| crystal | space group | case | expt. | theory | maximum atom-resolved spin moment [μB] |
|---|---|---|---|---|---|
| chromium sulfur bromide (CrSBr) | Pmmn | - | ordered moment 3.09 μB (for Cr, at 1.8 K, by neutron diffraction, on a powder) | LDA | 2.790 |
| GaIMnTe<sub>2</sub> | P2/m | - | - | r2SCAN | 4.389 |
| EuSi<sub>7</sub>Tl<sub>3</sub> | R-3c | - | - | PBE+U | 6.780 |
| AgCsF<sub>6</sub>V | Imma | - | - | r2SCAN | 1.200 |
| Bi2FeAlO6 | R-3 | -1% biaxial strain in the (0001) plane | - | HSE06 | 4.211 |
| Ca<sub>2</sub>CoFeO<sub>5</sub> | Cc | - | - | r2SCAN | 3.900 |
| Ge<sub>6</sub>Ni<sub>7</sub>Ti<sub>4</sub> | Im-3m | - | - | PBE | 0.217 |
| EuO<sub>7</sub>Si<sub>2</sub>Ti | Cmcm | - | - | PBE+U | 6.740 |